Calculated properties

crystal, symmetry, system, theory, remark, result, experiment
TiIr, P4/mmm, "+1.6% uniaxial strain along [110], other dimensions held", HSEsol, -, "density of states within about 0.2 eV of the Fermi level 0.599 states/eV per atom; mean Fermi velocity 5.666 10⁵ m/s; energy relative to the unstrained cell 4.242 meV/atom; uniaxial stress, positive in tension 5.668 GPa", -
Rb3RhO4, "I4/mmm, No. 139", -, AM05, -, density of states within about 0.2 eV of the Fermi level 0.634 states/eV per atom; spin polarisation near the Fermi level 98.86 %; largest spin moment on one atom 0.901 μB, -
HfZnBi, "I4/mmm, No. 139", [110]–[001] shear strain: +4.5%, r2SCAN, -, density of states within about 0.2 eV of the Fermi level 0.434 states/eV per atom; energy relative to the unstrained cell 5.703 meV/atom; shear stress 1.862 GPa, -
Ba2HfNbO6, "Fm-3m, No. 225", (111)-plane biaxial strain: +1%, r2SCAN, -, "density of states within about 0.2 eV of the Fermi level 0.243 states/eV per atom; energy relative to the unstrained cell 2.564 meV/atom; mean in-plane stress, positive in tension 3.131 GPa", -
MoFeIr2, "P4/mmm, No. 123", -2.4% [001] uniaxial strain, r2SCAN+SOC, -, "density of states within about 0.2 eV of the Fermi level 0.680 states/eV per atom; mean Fermi velocity 4.035 10⁵ m/s; energy relative to the unstrained cell 10.65 meV/atom; uniaxial stress, positive in tension -10.44 GPa", -
TaCo2Al, "Fm-3m, No. 225", (110)-plane biaxial strain: -1%, PBEsol, -, density of states within about 0.2 eV of the Fermi level 0.498 states/eV per atom; mean Fermi velocity 2.715 10⁵ m/s; spin polarisation near the Fermi level 7.56 %; largest spin moment on one atom 0.950 μB; magnetocrystalline anisotropy (positive for an easy axis) 0.020 meV/atom; magnetocrystalline anisotropy per volume (positive for an easy axis) 0.257 MJ/m³, unstrained TaCo2Al (Fm-3m): ordered moment 0.75 μB (for Co)
LaCuO3, Pm-3m, at 8 GPa, r2SCAN, -, density of states within about 0.2 eV of the Fermi level 0.210 states/eV per atom, -
MnIr3Pd, "Imm2, No. 44", -, PBEsol, not the ground state, density of states within about 0.2 eV of the Fermi level 1.089 states/eV per atom; spin polarisation near the Fermi level 13.34 %; largest spin moment on one atom 1.911 μB, -
Ta6AlGaP, "P-6, No. 174", -, WC, -, density of states within about 0.2 eV of the Fermi level 0.542 states/eV per atom, -
NbMo7, "P4/mmm, No. 123", [100]–[001] shear strain: +2.4%, PBEsol, -, density of states within about 0.2 eV of the Fermi level 0.545 states/eV per atom; energy relative to the unstrained cell 2.882 meV/atom; shear stress 2.468 GPa, -
NpAsS, "P4/nmm, No. 129", (001)-plane biaxial strain: +0.5%, HSE06, -, density of states within about 0.2 eV of the Fermi level 0.248 states/eV per atom; spin polarisation near the Fermi level 45.66 %; largest spin moment on one atom 3.488 μB, -
Fr2CuBr5, "P4/mmm, No. 123", -, r2SCAN, -, density of states within about 0.2 eV of the Fermi level 0.568 states/eV per atom, -
Mg3Y4Co2, P2/m, -, HSE06, -, density of states within about 0.2 eV of the Fermi level 0.560 states/eV per atom, -
HfTa, "Pm-3m, No. 221", (001)-plane biaxial strain: -1.5%, LDA, -, "density of states within about 0.2 eV of the Fermi level 1.713 states/eV per atom; mean Fermi velocity 4.618 10⁵ m/s; mean in-plane stress, positive in tension -1.683 GPa", -
HfAlGe, "Cmcm, No. 63", (001)-plane biaxial strain: -0.75%, LDA (VWN), -, density of states within about 0.2 eV of the Fermi level 0.439 states/eV per atom, -
PbGe4, "R-3m, No. 166", at the lattice parameters of SnGe4, TASK, -, density of states within about 0.2 eV of the Fermi level 0.167 states/eV per atom, -
La3Cu2Sn4, "C2/m, No. 12", (100)-plane biaxial strain: -2%, r2SCAN, -, "density of states within about 0.2 eV of the Fermi level 0.428 states/eV per atom; energy relative to the unstrained cell 10.88 meV/atom; mean in-plane stress, positive in tension -3.343 GPa", -
USi2, "I4_1/amd, No. 141", -, PBEsol+SOC, -, density of states within about 0.2 eV of the Fermi level 1.994 states/eV per atom, -
Rb2In2PbSn, "P4mm, No. 99", -, LDA, doubtful, density of states within about 0.2 eV of the Fermi level 0.234 states/eV per atom, -
γ-MoC, P-6m2, +1.5% biaxial strain in the (0001) plane, r2SCAN, -, "density of states within about 0.2 eV of the Fermi level 0.206 states/eV per atom; mean Fermi velocity 5.715 10⁵ m/s; energy relative to the unstrained cell 11.04 meV/atom; mean in-plane stress, positive in tension 11.11 GPa", -
Ag2S3, R-3m, -, HSE06+D3(BJ), -, density of states within about 0.2 eV of the Fermi level 0.312 states/eV per atom, -
C54 TiSi2, "Fddd, No. 70", -, r2SCAN, -, density of states within about 0.2 eV of the Fermi level 0.344 states/eV per atom, -
alpha-MoB2, -, -, LDA, -, density of states within about 0.2 eV of the Fermi level 0.471 states/eV per atom; mean Fermi velocity 6.688 10⁵ m/s, -
MgYCu4, F-43m, -, PBEsol, -, density of states within about 0.2 eV of the Fermi level 0.451 states/eV per atom; shear modulus (Hill average) 49.45 GPa; Young's modulus (Hill average) 128.1 GPa; elastic constant C11 156.3 GPa; elastic constant C12 78.24 GPa; elastic constant C44 57.96 GPa, -
TiNb2Mo, "Immm, No. 71", -, r2SCAN-L, -, density of states within about 0.2 eV of the Fermi level 1.231 states/eV per atom; mean Fermi velocity 3.678 10⁵ m/s, -
RuI3, "P6_3/mcm, No. 193", [0001]–[1-100] shear strain: +4.5%, rev-vdW-DF2, -, density of states within about 0.2 eV of the Fermi level 0.955 states/eV per atom; energy relative to the unstrained cell 1.142 meV/atom; shear stress 0.275 GPa, -
Ir2AgRu4, "Imm2, No. 44", at p = 4 GPa, PBEsol, -, density of states within about 0.2 eV of the Fermi level 0.945 states/eV per atom, -
AgSn, "Cmcm, No. 63", -, optPBE-vdW, -, density of states within about 0.2 eV of the Fermi level 0.393 states/eV per atom; mean Fermi velocity 9.671 10⁵ m/s, -
L12 Ni3Ge, -, -, r2SCAN+SOC, -, density of states within about 0.2 eV of the Fermi level 0.590 states/eV per atom, -
V2Ni3Pd3, "Fmmm, No. 69", at the lattice parameters of V2Pd3Au3, r2SCAN+rVV10, doubtful, density of states within about 0.2 eV of the Fermi level 1.132 states/eV per atom; spin polarisation near the Fermi level 83.17 %; largest spin moment on one atom 2.272 μB, -
Fe3Co3Pd4, "P3m1, No. 156", -, rVV10, -, density of states within about 0.2 eV of the Fermi level 1.055 states/eV per atom; spin polarisation near the Fermi level -55.14 %; largest spin moment on one atom 2.770 μB, -
B19 MoRh, "Pmma, No. 51", "(100) in-plane biaxial strain of +2%, no out-of-plane cell relaxation", SCAN, -, density of states within about 0.2 eV of the Fermi level 0.816 states/eV per atom; mean Fermi velocity 4.866 10⁵ m/s, -